DFT results

Measurements on MnRhP (P-62m) find a saturation moment per atom of 1.067 μB (single crystal, 2 K, SQUID magnetometry). Within hybrid DFT (HSE06), MnRhP (Pnma) is found to have a net spin moment of 1.12 μB per atom.
Within r2SCAN+rVV10, a sheet of Mn<sub>2</sub>NiO<sub>8</sub> (P-3) (2 monolayers) is found to have a valence band maximum below the vacuum level of 8.12 eV.
Within PET-OMat-S (machine-learned potential), Fe<sub>5</sub>Pt<sub>4</sub> (I4/mmm) is found to have a ΔH<sub>f</sub> of -0.17 eV/atom.
Within DFT (LDA), the (101) surface of Sc3Ir2Zn (P4/mmm) (9.1 Å film) (remark: doubtful: it includes the strain energy of another functional's geometry) is found to have a specific surface energy of 2.30 J/m2.